First-principles data

Heusler Ni2MnSb
functional: DFT-r2SCAN
maximum local moment m_max: 3.86 Bohr magnetons
spontaneous magnetization: 0.92 T
unsigned degree of spin polarisation at E_F: 20 %
lab value: saturation moment per atom 0.925 μB (low-temperature magnetization)

Heusler Fe2TiSn in Fm-3m, No. 225
functional: DFT-r2SCAN
mass density: 8.01 g cm⁻³
energy above the convex hull of competing phases: 69 meV per atom
cohesive energy per atom: 4.43 eV atom⁻¹
density of states at the Fermi level: 0.55 per eV per atom